Simulation summary

Ni₃TeSe (space group P2₁/m) by r2SCAN meta-GGA => elastic constant C46 -0.9 GPa
LaWC₂ (space group Pnma) by r2SCAN meta-GGA => imaginary part of the interband dielectric function at 0.5 eV 30, imaginary part of the interband dielectric function at 0.75 eV 24, imaginary part of the interband dielectric function at 1 eV 21, imaginary part of the interband dielectric function at 1.25 eV 23, imaginary part of the interband dielectric function at 1.5 eV 19, imaginary part of the interband dielectric function at 2 eV 15
Hf2ON2 (space group P1) by r2SCAN meta-GGA => average Bader volume of Hf 10.7 Å^3, average Bader volume of O 13.1 Å^3, average Bader volume of N 14.5 Å^3
Sr₂Pd₃AuBi₄ (space group P4̄m2) by r²SCAN+rVV10 => volumetric mass density 9.88 g/cm^3
Pr₃Tl (space group Pm3̄m) by r2SCAN meta-GGA => reflectance dip wavelength 410 nm, reflectance at the local minimum of the reflection spectrum 40 %
LaFeO₃ (space group Imma) by r²SCAN+U => heat of formation -2.8 eV per atom; vs lab value: LaFeO3 (Pnma): formation enthalpy -1351 kJ/mol (compiled experimental thermochemistry)
2H-WS₂ by HSE06 hybrid DFT => calculated band-gap energy 1.6 eV; vs lab value: band gap 1.3 eV (single crystal, p-type)
Ca₂Rh₃Si (space group R3̄m) by r2SCAN meta-GGA => Fermi-level density of states 0.43 per eV per atom
Hf₂TiNi₄Si₄ (space group Immm) by r2SCAN meta-GGA => CIELAB lightness 76, a* (CIELAB colour) 0.00, CIE b* 6, CIELAB chroma 6
PrOs₂Si₂ (space group I4/mmm) by r2SCAN meta-GGA => heat of formation -0.7 eV per atom
BaY₂Te₄ (space group Cmcm) by r²SCAN+rVV10 => electric field gradient (EFG) V_zz at barium nuclei 7.21 ×10²¹ V/m², barium electric field gradient (EFG) asymmetry parameter 0.20, magnitude of the Ba quadrupole coupling constant 41.2 MHz, maximum barium nuclear quadrupole resonance (NQR) frequency 20.7 MHz, electric field gradient (EFG) V_zz at yttrium nuclei -4.48 ×10²¹ V/m², yttrium electric field gradient (EFG) asymmetry parameter 0.24
Na₂CeUTe₄ (space group P2/m) by r²SCAN+rVV10 => number of 5d electrons per cerium atom in filled states 1.8, number of 4f electrons per cerium atom in filled states 1.2, VBM-referenced center of mass of the occupied Ce 4f partial DOS -0.50 eV, number of 6d electrons per uranium atom in filled states 2.0, number of 5f electrons per uranium atom in filled states 3.2, VBM-referenced center of mass of the occupied U 5f partial DOS -0.23 eV
ordered Sn₀.₇₅Ge₀.₂₅Se (space group Pm) by r²SCAN+rVV10 => Pugh's ratio B/G 1.51, v_l 3.10 km s⁻¹, transverse speed of sound 1.84 km s⁻¹, average acoustic velocity 2.04 km s⁻¹, Θ_D 204 K, minimum lattice thermal conductivity 0.43 W/m-K
YMn₆Ga₂Sn₄ (space group P6/mmm) by r2SCAN meta-GGA => unscreened free-electron (Drude) plasma energy 3.78 eV, lowest principal unscreened plasma frequency 3.30 eV, first (lowest) plasmon energy 14.72 eV, localized surface plasmon resonance quality factor −ε_1/ε_2 at 633 nm 0.23, opaque-surface solar absorptance α_sol 39 %, light transmittance τ_v of a 10 nm layer 26 %
In₇Se₁₀ (space group R32) by r²SCAN+rVV10 => ΔE(VB1–VB2) 0.05 eV
ordered NbSe₁.₅S₀.₅ (space group P6̄m2) by r²SCAN+rVV10 => shear modulus 25.5 GPa, modulus of elasticity 64.7 GPa, Poisson's ratio 0.27, volumetric mass density 5.75 g/cm^3, bulk modulus 37.1 GPa, universal anisotropic index 5.3
AcPdTaO₆ (space group P3̄1c) by r²SCAN shifted to the HSE06 gap => direct-transition absorption onset at α = 1 × 10⁴ cm⁻¹ 3.51 eV, calculated energy difference ΔE (absorption onset minus band gap) 0.03 eV, direct-transition absorption onset at α = 10 × 10⁴ cm⁻¹ 3.80 eV, direct-transition absorption coefficient α(589 nm) 0.00 per μm, theoretical maximum power conversion efficiency of a 0.5 μm thick solar cell from direct absorption 1.2 %
Cs₃La₂CeTe₆ (space group C2/m) by r²SCAN+rVV10 => electric field gradient (EFG) V_zz at lanthanum nuclei 2.26 ×10²¹ V/m², lanthanum electric field gradient (EFG) asymmetry parameter 0.01, magnitude of the La quadrupole coupling constant 11.3 MHz, maximum lanthanum nuclear quadrupole resonance (NQR) frequency 2.41 MHz
SrPdAg4 (space group F-43m) by r2SCAN meta-GGA => Fermi-level density of states 0.24 per eV per atom
RhInGe (space group P-62m) by r2SCAN meta-GGA => reflectance at 450 nm 50 %, reflectance at 550 nm 50 %, reflectance at 633 nm 59 %, reflectance at 650 nm 62 %
LaAu₆Al₃ (space group P1) by r2SCAN meta-GGA => spectral width of the indefinite-permittivity range 0.00 eV, mean ε2 over 800–2500 nm (interband only, no Drude term) 48
Hg₂ZnF₈ (space group P1̄) by r²SCAN+rVV10 => hole effective mass at 11° from the b axis 2.2 m₀, hole effective mass m_h* at 15° from the (001) normal 6.7 m₀, hole effective mass at 3 degrees from the direction perpendicular to the bc plane 48 m₀
Pr3Cu2CmO8 (space group P4mm) by r2SCAN meta-GGA => cell volume per atom 14 Å³/atom
Rb₂Mo₂O₇ (space group Ama2) by r2SCAN meta-GGA => Pugh's ratio B/G 2.05, v_l 3.40 km s⁻¹, transverse speed of sound 1.85 km s⁻¹, average acoustic velocity 2.06 km s⁻¹, Θ_D 235 K, minimum lattice thermal conductivity 0.58 W/m-K